First-principles data

1. intermetallic LaPdAuSn₂ (P4/nmm, no. 129), +1.5% [110] uniaxial strain: r²SCAN cell volume per atom 23.6 A^3/atom
2. PdGeS (Pca2₁, no. 29), (010) in-plane biaxial strain of -0.75%: GGA-PBEsol cell volume per atom 16.6 A^3/atom
3. Ag₂LiSbCl₆ (R3, no. 146): HSE theoretical minimum vertical band gap 4.180 eV
4. zirconium tin telluride ZrSnTe₄ (Cmc2₁, no. 36), +0.75% [010] uniaxial strain: HSE06+D3 maximum first-shell bond length around tellurium 3.073 angstrom
5. lithium uranate (Cmmm, no. 65): MS-PBEl cell volume per atom 13.1 A^3/atom [experiment: Li2UO4 (Pnma): volume = 11.73 Å³/atom (diffraction)]
6. chalcopyrite CuBSe₂, at 3 gigapascals: r²SCAN hole effective mass (harmonic mean over directions) 0.383 m_0
7. intermetallic ZnNiPd₆ (P4/mmm, no. 123): MACE-MPA-0 (machine-learned potential) (remark: without LO-TO splitting) highest optical phonon frequency at Γ 208 cm⁻¹
8. Sc₂SeTe₂ (R3m, no. 160): vdW-DF2 theoretical energy gap 0.50 eV